We ran HISS on the TiSnS4 (001) surface (P2_1/c, monoclinic) (6.1 Å thin film) (remark: doubtful: the cells may differ in a second way, such as a distortion that only some of them made, so their differences needn't come from the stated change) and found that its theoretical min. direct gap is 2.163 eV.

When CsCdAs (P4/nmm, tetragonal) is calculated with MS1, the theoretical min. direct gap is 0.392 eV.

We ran HISS on a slab model of the (100) surface of Na3H2I (slab thickness of about 9 Å, indexed in the ordered cell, Na atoms nearest the surface replaced with Ag) and found that its theoretical min. direct gap is 3.934 eV.

We ran hybrid DFT (HSE06) on RbLi2F3 (I4/mmm, tetragonal) and found that its theoretical min. direct gap is 9.479 eV.

When the Ca2CdO3 (10-10) surface (P-3m1, trigonal) (5.9 Å thin film) is calculated with HSEsol, the theoretical min. direct gap is 2.852 eV.

When the (11-20) surface of Cs2Rb2HgBi2 (R-3m) (15.9 Å film) is calculated with hybrid DFT (HSE06), the theoretical min. direct gap is 0.707 eV.

We ran HSE06@PBE on a 2D form of SnGeS3 (P2_1/c, monoclinic) (number of layers: 2) and found that its theoretical min. direct gap is 2.382 eV. In experiments on bulk SnGeS3 (P21/c), the band gap is 2.23 eV.

When ZnIn2Se4 (P3m1, trigonal) is calculated with HSE06+D3(BJ), the theoretical min. direct gap is 0.759 eV. Experimentally, ZnIn2Se4 (alloy, I-42m) has a smallest direct gap of 1.82 eV.

We ran DFT (r2SCAN) on Pb3SnSe4 (I4/mmm, tetragonal) (remark: doubtful: the gap is so narrow that the bands may be crossed or inverted) and found that its theoretical min. direct gap is 0.074 eV.

When the (010) surface of KHO (P21/c) (5.9 Å film) is calculated with hybrid DFT (HSE06), the theoretical min. direct gap is 4.250 eV.

We ran hybrid DFT (HSE06) on the (010) surface of InAlN2 (Pna21) (10.0 Å film) and found that its theoretical min. direct gap is 2.448 eV. Measurements on Al0.5In0.5N (alloy, wurtzite, P63mc) find an optical gap of 2.56 eV (film, sputtered on sapphire, degenerate n-type 10^20-10^21 cm-3, Burstein-Moss shifted).

We ran HSE12 on the (110) surface of WTiO4 (I41md) (4.7 Å film) (remark: doubtful) and found that its theoretical min. direct gap is 1.075 eV.

When the (001) surface of LaVO4 (I41/a) (5.9 Å film) is calculated with hybrid DFT (HSE06), the theoretical min. direct gap is 5.009 eV.

When the CsLiPbSe2 (010) surface (C2/m, monoclinic) (9.0 Å thin film) is calculated with hybrid DFT (HSE06), the theoretical min. direct gap is 2.639 eV.

When the (10-10) surface of Ba2SrS3 (P-3m1) (7.6 Å film) is calculated with hybrid DFT (HSE06), the theoretical min. direct gap is 3.241 eV.

We ran DFT (r2SCAN) on the KLuO2 (11-20) surface (R-3m, rhombohedral) (6.7 Å thin film) and found that its theoretical min. direct gap is 2.660 eV.

We ran DFT-LDA on the hexagonal La2O2S (11-20) surface (P-3m1, trigonal) (4.0 Å thin film) and found that its theoretical min. direct gap is 2.833 eV.

When the (010) surface of RbCl2F (Cm) (4.6 Å film) is calculated with HISS, the theoretical min. direct gap is 5.514 eV.

When the wurtzite GaP (11-20) surface (P6_3mc, hexagonal) (7.7 Å thin film) is calculated with DFT (r2SCAN), the theoretical min. direct gap is 2.201 eV. As measured, GaP (P63mc) has a band gap of 2.19 eV (nanostructure, film, 10 K, photoluminescence excitation).

When the (001) surface of NaGaAs (C2/m) (7.1 Å film) is calculated with DFT (PBEsol), the theoretical min. direct gap is 0.846 eV.

When the Nb3AsP2 (100) surface (Fdd2, orthorhombic) (3.6 Å thin film) is calculated with DFT (PBEsol) (remark: doubtful: the gap is so narrow that the bands may be crossed or inverted), the theoretical min. direct gap is 0.160 eV.

We ran DFT (r2SCAN) on RaFAt (P4/nmm, tetragonal) and found that its theoretical min. direct gap is 3.832 eV.

When MgHg3ZnTe5 (R3m, rhombohedral) is calculated with hybrid DFT (HSE06), the theoretical min. direct gap is 0.560 eV.

When the (010) surface of Pb6S2SeTe3 (C2/m) (19.7 Å film) is calculated with hybrid DFT (HSE06), the theoretical min. direct gap is 0.896 eV.